First-principles data

* (11-20)-oriented NiAs-type chromium(II) telluride surface in P6_3/mmc, no. 194, 6.1 Å thin film: DFT (r2SCAN) vacuum work function 4.3 eV
* (110)-oriented TaVC2 surface in P4/mmm, no. 123, 8.6 Å thin film: DFT (PBEsol) vacuum work function 3.9 eV
* (111)-oriented L12 Fe3Ni surface, 6.2 Å thin film: DFT (PBE) vacuum work function 4.8 eV
* CdNiO2, sheet: DFT (PBE) vacuum work function 4.6 eV
* CoPt, (11-20) film, thickness ≈ 8 Å, indexed as {110} in the underlying cubic cell, Ni substituted for the outermost Co: DFT (PBE) vacuum work function 4.9 eV
* (100)-oriented FeCoB2 surface in Pmn2_1, no. 31, 9.0 Å thin film: DFT (PBE) vacuum work function 5.0 eV
* (100)-oriented Pd3Ag surface in I4/mmm, no. 139, 7.8 Å thin film: DFT (r2SCAN) vacuum work function 5.0 eV
* (10-10)-oriented Sc2Al surface in P6_3/mmc, no. 194, 8.4 Å thin film: DFT (r2SCAN) vacuum work function 3.7 eV
* (101)-oriented theta-Al2Cu surface in I4/mcm, no. 140, 9.4 Å thin film: optB88-vdW vacuum work function 4.6 eV
* rock-salt TiN in Fm-3m, (001) surface, 19.1 Å film: rev-vdW-DF2 vacuum work function 3.3 eV; vs lab value: TiN (Fm-3m): work function = 4.5 eV (approximate value)
* MoTe2 in P21/m, sheet, 1 layer: DFT (LDA) vacuum work function 4.8 eV; vs lab value: MoTe2 (1T' (monoclinic), P21/m): work function = 4.5 eV (film, UPS)
* VTiSi2 in Cmmm, (010) surface, 6.3 Å film: DFT (PBEsol) vacuum work function 3.9 eV
* (001)-oriented alpha-moly disilicide surface in I4/mmm, no. 139, 7.8 Å thin film: DFT (PBE) vacuum work function 4.4 eV; vs lab value: MoSi2 (I4/mmm): work function = 4.5 eV (approximate mid-value of reported values)
* (100)-oriented pyrite palladium diselenide surface, 12.4 Å thin film: DFT (PBEsol) vacuum work function 4.9 eV; vs lab value: PdSe2 (puckered pentagonal layered, Pbca): work function = 4.88 eV (film, 20 layers, Kelvin probe force microscopy)
* (110)-oriented D03 Fe3Ga surface, 4.0 Å thin film: DFT (PBEsol) vacuum work function 4.7 eV
* (110)-oriented B1 lead monoselenide surface, 6.4 Å thin film: RPBE vacuum work function 4.1 eV
* NbSTe in R3m, no. 160, sheet, 3-layer slab: DFT (PBEsol) (remark: doubtful) vacuum work function 4.9 eV
* (001)-oriented α-Sr2VO4 surface, 12.6 Å thin film: r2SCAN+rVV10 vacuum work function 2.0 eV
* SrSi2, (001) film, about 8 Å thick, with Ga for the outermost Si: AM05 vacuum work function 2.8 eV
* (100)-oriented Ni2InSb surface in Pmn2_1, no. 31, 5.8 Å thin film: DFT (r2SCAN) vacuum work function 4.6 eV
* 3R graphite (carbon), sheet, 2-layer slab: DFT (LDA) (remark: doubtful) vacuum work function 4.5 eV; vs lab value: C (graphene monolayer, P63/mmc): work function = 4.65 eV (monolayer, ultraviolet photoemission spectroscopy)
* (10-10)-oriented YSc2N3 surface in P-3m1, no. 164, 11.3 Å thin film: DFT (PBEsol) vacuum work function 3.6 eV
* (100)-oriented ZrCuSn2 surface in P4/nmm, no. 129, 6.2 Å thin film: vdW-DF-C09 vacuum work function 4.1 eV
* (100)-oriented MnFe6 surface in C2/m, no. 12, 13.1 Å thin film: DFT (r2SCAN) vacuum work function 4.3 eV